DFT results

| crystal | symmetry | system | method | remark | result | measured |
|---|---|---|---|---|---|---|
| orthorhombic ZnIn | Pmma, no. 51 | using the MgZn cell parameters | BLYP | doubtful | average Fermi velocity 13.42 10⁵ m/s | - |
| Bi2Te2S | - | 2D sheet | PBE | without LO-TO splitting | highest Γ-point phonon frequency 217 1/cm | - |
| Ge5Si | P3m1 | - | GFN1-xTB (tight binding) | without LO-TO splitting | highest Γ-point phonon frequency 317 1/cm | - |
| monoclinic ordered WGe0.5Si1.5 | Cm, no. 8 | - | MACE-MPA-0 (machine-learned potential) | - | volume 14 Å^3/atom | - |
| tetragonal In2Te5 | I4/m, no. 87 | - | PBEsol | - | electron effective mass 0.30 m0 | - |
| cubic Pt2Si | Fm-3m, no. 225 | - | r2SCAN | - | mean density of states in a window of roughly ±0.2 eV centred on EF 0.536 states/eV per atom; average Fermi velocity 5.334 10⁵ m/s | - |
| orthorhombic W3TaSe4Te4 | Pmm2, no. 25 | - | PBE+D3(BJ) | - | enthalpy of formation -0.4 eV/atom | - |
| monoclinic Pb7Bi4Se13 | C2/m, no. 12 | +1% [100] uniaxial strain | PBEsol | - | maximum distance from Se to its first-shell neighbors 3.586 Å; mean lateral strain ε_lat -0.362 % | - |
| trigonal ScInAlN3 | P3m1, no. 156 | (0001) plane strained biaxially by +1%, remaining dimensions unchanged | PBEsol | - | static relative permittivity 37 | - |
| monoclinic Hf3NiSi4 | Pm, no. 6 | - | PBEsol | - | enthalpy of formation -0.6 eV/atom | - |
| rhombohedral TlInP2 | R3m, no. 160 | +1% isotropic strain within the (11-20) plane | MACE-MPA-0+D3(BJ) (machine-learned potential) | - | lowest optical phonon frequency at Γ (imaginary shown as negative) 43.02 1/cm | - |
| ZnNi2O4 | Imma | -2.25% uniaxial strain along [100], other dimensions held | PBEsol | - | mean density of states in a window of roughly ±0.4 eV centred on EF 0.557 states/eV per atom; spin polarisation near the Fermi level 15.90 %; maximum site-projected spin moment 0.974 μB; total energy per atom referenced to zero strain 4.790 meV/atom; tension-positive uniaxial stress -6.681 GPa | - |
| Ag2S | Cmcm | -1.5% uniaxial strain along [100] | PBEsol | - | volume 20 Å^3/atom | unstrained Ag2S (P21/c): volume 17.97 Å³/atom (diffraction) |
| orthorhombic YGaAlN3 | Imm2, no. 44 | - | revTPSS | - | hole conductivity effective mass (directional harmonic mean) 0.407 m0 | - |
| MgCd3S2Se2 | Amm2 | -2.4% biaxial strain in the (010) plane | SevenNet-0 (machine-learned potential) | - | total energy per atom referenced to zero strain 6.389 meV/atom; mean in-plane stress (negative in compression) -1.554 GPa | - |
| orthorhombic ordered Zr0.5Ti0.5NI | Pmm2, no. 25 | uniaxial ε_[100] = -2.4%, ε⊥ = 0 | optB88-vdW | - | calculated minimum vertical band gap 0.341 eV | - |
| tetragonal WTeMo2O12 | P4, no. 75 | -0.75% isotropic strain within the (100) plane | PBEsol | - | volume 13 Å^3/atom | - |
| LT-TiPtGe | - | +0.5% isotropic strain within the (111) plane | r2SCAN | - | lowest optical phonon frequency at Γ (imaginary shown as negative) 193.6 1/cm | - |
| rhombohedral InBPSb | R3m, no. 160 | - | PET-OMat-S+D3(BJ) (machine-learned potential) | - | VRH shear modulus G 42.38 GPa; Hill Young's modulus EH 106.2 GPa; C11 130.1 GPa; C12 36.48 GPa; C13 36.41 GPa; C33 171.6 GPa | - |
| trigonal ordered Si0.5Ge0.5 | P-3m1, no. 164 | - | PET-OMAD-S (machine-learned potential) | - | volume 21 Å^3/atom | - |
| tetragonal ThSb2 | P4/nmm, no. 129 | +0.75% isotropic strain within the (110) plane | PBEsol | - | cell parameter a 4.374 Å; cell length c 9.066 Å; volumetric mass density 9.106 g cm⁻³; average nearest-neighbour interatomic distance 3.142 Å; smallest first-neighbour distance of antimony 3.075 Å; maximum distance from Sb to its first-shell neighbors 3.330 Å | unstrained ThSb2 (tetragonal, P4/nmm): a = 4.344, c = 9.154 Å |
| InGaP2 | P3m1 | - | GFN1-xTB (tight binding) | - | volume 24 Å^3/atom | - |
| tetragonal ordered In0.5Ga0.5Sb | P4/mmm, no. 123 | - | PW91 | - | calculated VBM–CBM gap 0.0 eV | In0.5Ga0.5Sb (alloy, F-43m): band gap 0.34 eV |
| tetragonal WAl | P4/mmm, no. 123 | using the TiAl cell parameters | PET-OMat-S (machine-learned potential) | - | C11 214.6 GPa; C12 97.30 GPa; C13 130.3 GPa; C33 180.5 GPa; C44 63.20 GPa | - |
| Li2Sr6SbAsO12 | R-3 | -1.6% biaxial strain in the (11-20) plane | PET-OMat-S (machine-learned potential) | - | volume 14 Å^3/atom | - |
| SrCoSiO4 | Pnma | - | PBE+U | - | cell parameter a 11.64 Å; b-axis length 6.765 Å; cell length c 4.875 Å | - |
| α-NaAlO2 | - | - | PBE | - | cell parameter a 2.900 Å; cell length c 16.08 Å; volumetric mass density 3.487 g cm⁻³; average nearest-neighbour interatomic distance 2.058 Å; smallest first-neighbour distance of oxygen 1.956 Å; maximum distance from O to its first-shell neighbors 1.956 Å | a = 2.868, c = 15.88 Å (α-NaFeO2 type), density 3.61 g/cm³ (α-NaFeO2 type, high-pressure form, synthesised at 110 kbar and 900 C) |
| trigonal PbZnTe2 | P3m1, no. 156 | - | PBE+D3 | - | volume 37 Å^3/atom | - |
| ordered ReSe1.5S0.5 | - | 2D sheet | PBEsol | - | cell parameter a 6.501 Å; b-axis length 6.612 Å; average nearest-neighbour interatomic distance 2.422 Å; thickness d from the bottommost to the topmost atom 3.605 Å; smallest first-neighbour distance of selenium 2.428 Å; maximum distance from Se to its first-shell neighbors 2.617 Å | - |
| cubic C | Fd-3m, no. 227 | -1.5% [110] uniaxial strain | r2SCAN | - | static relative permittivity 6 | unstrained C (diamond, Fd-3m): static permittivity 5.5 |
| 2H-NbS2 | - | external pressure of 6 GPa | rSCAN | - | calculated VBM–CBM gap 0.0 eV | NbS2 (P63/mmc) at ambient pressure: band gap 0 eV (a metal, no gap) |
| Cd2MnZnTe4 | Cm | - | SevenNet-0+D3(BJ) (machine-learned potential) | without LO-TO splitting | highest Γ-point phonon frequency 186 1/cm | - |